Calculations on the NaCl-type MnTe(100) surface with r²SCAN yield an ionization potential of 4.59 eV. Experimentally, MnTe (P63mc) has an ionisation energy of 5 eV (film, UPS work function plus XPS valence-band maximum). Calculations on the (130) surface of AgZnInSe3 (C2221) with r²SCAN+rVV10 yield an ionization potential of 5.83 eV.